TaCo₂Al₃ (P4/mmm, tetragonal) / r²SCAN / V/N: 13 Å³ per atom
YNbO₄ (I4₁/amd, tetragonal) / GGA-PBEsol / V/N: 14 Å³ per atom; vs experimental value: YNbO4 (C2/c): volume 12.22 Å³/atom (diffraction)
YGe₃ (Cmcm, orthorhombic), under 2 GPa pressure / GGA-PBEsol / V/N: 20 Å³ per atom
Rb2ZnCdAs2 (P-4m2) / HSE / V/N: 28 Å³ per atom
RuO₄ (C2/c, monoclinic), ε_[100] = +1.5%, uniaxial / MACE-MPA-0+D3(BJ) (machine-learned potential) / V/N: 16 Å³ per atom
Pb2CGe (R3m) / PET-OMat-S (machine-learned potential) / V/N: 26 Å³ per atom
ordered Hg₀.₆Zn₀.₄Se (Cm, monoclinic), ε_[100] = +1%, uniaxial / vdW-DF2 / V/N: 31 Å³ per atom
Cs2MoI3Br3 (P-3m1), +1% biaxial strain in the (0001) plane / GGA-PBEsol / V/N: 37 Å³ per atom
Sr₂Zn₃Ga₄Pb (P4̄m2, tetragonal), ε_[110] = -0.8%, uniaxial / r²SCAN / V/N: 22 Å³ per atom
ZrWS3Se (Pm), +1.5% uniaxial strain along [001] / r2SCAN+rVV10 / V/N: 21 Å³ per atom
C10H7As3 (P-1) / rVV10 / V/N: 13 Å³ per atom
CdAsP (C2), at 1.5 GPa / SCAN+rVV10 / V/N: 20 Å³ per atom